First-principles data

| crystal | space group | case | functional | remark | result | measured |
|---|---|---|---|---|---|---|
| TaCuNi intermetallic | #194 | - | r2SCAN meta-GGA | - | ρ 12.58 g/cm^3; average nearest-neighbor distance ⟨d_NN⟩ 2.488 angstrom; lattice constant a 4.257 angstrom; c lattice constant 5.098 angstrom; mean distance between the copper site and the 14 closest atoms 2.737 angstrom | - |
| MgLaAuGa intermetallic | #216 | - | r2SCAN meta-GGA | - | ρ 7.835 g/cm^3; average nearest-neighbor distance ⟨d_NN⟩ 3.093 angstrom; lattice constant a 7.143 angstrom; mean distance between the magnesium site and the 8 closest atoms 3.093 angstrom | - |
| BiSb3P4O4 | P1 | - | r2SCAN+D3(BJ) | - | ρ 5.142 g/cm^3; average nearest-neighbor distance ⟨d_NN⟩ 1.934 angstrom; lattice constant a 5.397 angstrom; b 6.426 angstrom; c lattice constant 7.588 angstrom; average O-site bond length (first coordination sphere) 1.533 angstrom | - |
| titanium aluminum carbide (Ti₂AlC) | #166 | - | r2SCAN meta-GGA | - | ρ 4.019 g/cm^3; average nearest-neighbor distance ⟨d_NN⟩ 2.302 angstrom; lattice constant a 3.056 angstrom; c lattice constant 20.65 angstrom; minimum Al–neighbor distance d_min 2.896 angstrom | Ti2AlC (P63/mmc): density 4.11 g/cm³ (theoretical density from lattice parameters) |
| AtF3 | Cmcm | - | rVV10 | - | ρ 6.239 g/cm^3; average nearest-neighbor distance ⟨d_NN⟩ 2.139 angstrom; lattice constant a 5.278 angstrom; b 7.671 angstrom; c lattice constant 7.020 angstrom; average F-site bond length (first coordination sphere) 2.223 angstrom | - |
| lanthanum sulfochloride | #62 | - | r2SCAN meta-GGA | - | ρ 4.748 g/cm^3; average nearest-neighbor distance ⟨d_NN⟩ 2.907 angstrom; lattice constant a 7.449 angstrom; b 4.304 angstrom; c lattice constant 9.006 angstrom; mean interatomic distance between sulfur and its 5 nearest neighbouring atoms 3.112 angstrom | LaSCl (orthorhombic, α-CeSI type, Pbca): density 4.16 g/cm³ (X-ray density, X-ray powder diffraction) |
| CoFS | #156 | - | r2SCAN+rVV10 | - | ρ 4.506 g/cm^3; average nearest-neighbor distance ⟨d_NN⟩ 2.093 angstrom; lattice constant a 3.067 angstrom; c lattice constant 4.977 angstrom; mean distance between the cobalt site and the 6 closest atoms 2.102 angstrom | - |
| AsGa₃N₂ | #119 | - | r2SCAN meta-GGA | - | ρ 5.935 g/cm^3; average nearest-neighbor distance ⟨d_NN⟩ 2.068 angstrom; lattice constant a 3.477 angstrom; c lattice constant 14.45 angstrom; mean distance between the nitrogen site and the 4 closest atoms 2.016 angstrom | - |
| tin rhenium molybdenum sulfide (Sn₂ReMoS₈) | #156 | - | r2SCAN+rVV10 | - | ρ 5.277 g/cm^3; average nearest-neighbor distance ⟨d_NN⟩ 2.494 angstrom; lattice constant a 3.399 angstrom; c lattice constant 24.41 angstrom; mean distance between the rhenium site and the 6 closest atoms 2.416 angstrom | - |
| TiCrNiAl | F-43m | -1.2% uniaxial strain along [001] | r2SCAN meta-GGA | - | ρ 5.516 g/cm^3; average nearest-neighbor distance ⟨d_NN⟩ 2.628 angstrom; d_min(Ni–first shell) 2.628 angstrom; longest Ni–X distance (X = first-shell neighbor) 2.628 angstrom; avg. transverse strain ε_T 0.480 % | - |
| Al₂B₄PSb₅ | #156 | - | r2SCAN meta-GGA | - | ρ 5.042 g/cm^3; average nearest-neighbor distance ⟨d_NN⟩ 2.273 angstrom; lattice constant a 3.805 angstrom; c lattice constant 19.36 angstrom; mean distance between the boron site and the 4 closest atoms 2.297 angstrom | - |
| magnesium indium nitride (Mg₆In₂N) | #225 | - | r2SCAN meta-GGA | - | ρ 3.751 g/cm^3; average nearest-neighbor distance ⟨d_NN⟩ 2.370 angstrom; lattice constant a 8.836 angstrom; mean distance between the indium site and the 12 closest atoms 3.124 angstrom | - |
| MgNaAgSnS4 | I-4 | - | HSE06 hybrid DFT | - | ρ 3.325 g/cm^3; average nearest-neighbor distance ⟨d_NN⟩ 2.473 angstrom; lattice constant a 5.989 angstrom; c lattice constant 11.20 angstrom; mean interatomic distance between silver and its 4 nearest neighbouring atoms 2.628 angstrom; mean interatomic distance between sodium and its 4 nearest neighbouring atoms 2.696 angstrom | - |
| Cs₂KLa₃Se₅Te | #8 | - | r2SCAN meta-GGA | - | ρ 4.702 g/cm^3; average nearest-neighbor distance ⟨d_NN⟩ 3.167 angstrom; lattice constant a 7.834 angstrom; b 13.57 angstrom; c lattice constant 8.633 angstrom; lattice parameter β (conventional cell) 106.8 degrees | - |
| hafnium cobalt boride (HfCo₂B₂) | #139 | - | r2SCAN meta-GGA | - | ρ 10.56 g/cm^3; average nearest-neighbor distance ⟨d_NN⟩ 2.136 angstrom; lattice constant a 3.437 angstrom; c lattice constant 8.468 angstrom; mean distance between the hafnium site and the 16 closest atoms 2.675 angstrom | - |
| tantalum sulfide (Ta₂S₅) | #65 | - | r2SCAN meta-GGA | - | ρ 5.041 g/cm^3; average nearest-neighbor distance ⟨d_NN⟩ 2.382 angstrom; lattice constant a 4.884 angstrom; b 14.86 angstrom; c lattice constant 4.740 angstrom; average S-site bond length (first coordination sphere) 2.420 angstrom | - |
| Zn₃Au₄Sn intermetallic | #229 | - | r2SCAN meta-GGA | - | ρ 13.43 g/cm^3; average nearest-neighbor distance ⟨d_NN⟩ 2.808 angstrom; lattice constant a 6.485 angstrom; mean distance between the zinc site and the 8 closest atoms 2.808 angstrom | - |
| GeHf₄Si₃ | #6 | - | r2SCAN meta-GGA | - | ρ 10.50 g/cm^3; average nearest-neighbor distance ⟨d_NN⟩ 2.598 angstrom; lattice constant a 5.250 angstrom; b 3.801 angstrom; c lattice constant 6.902 angstrom; lattice parameter β (conventional cell) 90.07 degrees | - |
| Al₅N₄P | #44 | - | r2SCAN meta-GGA | - | ρ 3.081 g/cm^3; average nearest-neighbor distance ⟨d_NN⟩ 1.938 angstrom; lattice constant a 3.228 angstrom; b 16.46 angstrom; c lattice constant 4.501 angstrom; average Al-site bond length (first coordination sphere) 1.960 angstrom | - |
| barium aluminum germanide (BaAl₂Ge₂) | #139 | - | DFT (PBEsol) | - | ρ 4.958 g/cm^3; average nearest-neighbor distance ⟨d_NN⟩ 2.761 angstrom; lattice constant a 4.229 angstrom; c lattice constant 12.61 angstrom; mean distance between the aluminum site and the 4 closest atoms 2.598 angstrom | a = 4.185, c = 13.453 Å (diffraction) |
| Ba₂HgCu intermetallic | #160 | - | r2SCAN meta-GGA | - | ρ 5.495 g/cm^3; average nearest-neighbor distance ⟨d_NN⟩ 3.085 angstrom; lattice constant a 4.707 angstrom; mean distance between the mercury site and the 3 closest atoms 2.717 angstrom | - |
| vanadium chromium sulfide (VCr₂S₆) | #162 | - | r2SCAN+rVV10 | - | ρ 3.663 g/cm^3; average nearest-neighbor distance ⟨d_NN⟩ 2.349 angstrom; lattice constant a 5.756 angstrom; c lattice constant 5.486 angstrom; mean interatomic distance between vanadium and its 6 nearest neighbouring atoms 2.346 angstrom; mean interatomic distance between chromium and its 6 nearest neighbouring atoms 2.359 angstrom | - |
| TiAg2In | Fm-3m | - | r2SCAN meta-GGA | - | ρ 8.758 g/cm^3; average nearest-neighbor distance ⟨d_NN⟩ 2.856 angstrom; lattice constant a 6.596 angstrom; mean distance between the titanium site and the 8 closest atoms 2.856 angstrom | - |
| tungsten zinc selenide (W₂ZnSe₄) | #227 | - | r2SCAN meta-GGA | - | ρ 8.513 g/cm^3; average nearest-neighbor distance ⟨d_NN⟩ 2.441 angstrom; lattice constant a 10.53 angstrom; average Se-site bond length (first coordination sphere) 2.389 angstrom | - |
| ilmenite-type ZnGeO3 | R-3 | - | HSE06 hybrid DFT | - | ρ 6.250 g/cm^3; average nearest-neighbor distance ⟨d_NN⟩ 1.894 angstrom; lattice constant a 4.962 angstrom; c lattice constant 13.90 angstrom; mean interatomic distance between germanium and its 6 nearest neighbouring atoms 1.897 angstrom | a = 4.957, c = 13.86 Å (ilmenite type, high-pressure phase) |
| TiFe₄Au intermetallic | #216 | - | r2SCAN meta-GGA | doubtful | ρ 9.652 g/cm^3; average nearest-neighbor distance ⟨d_NN⟩ 2.546 angstrom; lattice constant a 6.856 angstrom; mean interatomic distance between iron and its 6 nearest neighbouring atoms 2.424 angstrom | - |
| CdInGaTe2S2 | P1 | - | r2SCAN meta-GGA | - | ρ 5.001 g/cm^3; average nearest-neighbor distance ⟨d_NN⟩ 2.462 angstrom; lattice constant a 5.780 angstrom; b 6.016 angstrom; c lattice constant 7.058 angstrom; mean distance between the cadmium site and the 4 closest atoms 2.701 angstrom | - |
| vanadium(II) sulfide | #8 | - | r2SCAN meta-GGA | - | ρ 4.903 g/cm^3; average nearest-neighbor distance ⟨d_NN⟩ 2.291 angstrom; lattice constant a 8.029 angstrom; b 3.101 angstrom; c lattice constant 4.645 angstrom; lattice parameter β (conventional cell) 103.6 degrees | VS (hexagonal, P63/mmc): density 4.89 g/cm³ (theoretical density) |
| OPb₄S₇ | #1 | - | r2SCAN meta-GGA | - | ρ 5.801 g/cm^3; average nearest-neighbor distance ⟨d_NN⟩ 2.209 angstrom; lattice constant a 5.367 angstrom; b 7.434 angstrom; c lattice constant 7.718 angstrom; mean interatomic distance between oxygen and its 3 nearest neighbouring atoms 2.223 angstrom | - |
| strontium gold arsenide (Sr₂AuAs) | #225 | - | r2SCAN meta-GGA | - | ρ 6.740 g/cm^3; average nearest-neighbor distance ⟨d_NN⟩ 3.295 angstrom; lattice constant a 7.610 angstrom; mean distance between the arsenic site and the 8 closest atoms 3.295 angstrom | - |
| Ca₂Ge₃O₁₀Si | #2 | - | r2SCAN meta-GGA | - | ρ 4.610 g/cm^3; average nearest-neighbor distance ⟨d_NN⟩ 1.820 angstrom; lattice constant a 5.381 angstrom; b 5.447 angstrom; c lattice constant 6.775 angstrom; mean interatomic distance between germanium and its 4 nearest neighbouring atoms 1.789 angstrom | - |
| Mg₂SeTe | #26 | - | r2SCAN meta-GGA | - | ρ 3.560 g/cm^3; average nearest-neighbor distance ⟨d_NN⟩ 2.632 angstrom; mean interatomic distance between tellurium and its 4 nearest neighbouring atoms 2.782 angstrom; mean interatomic distance between selenium and its 4 nearest neighbouring atoms 2.592 angstrom | - |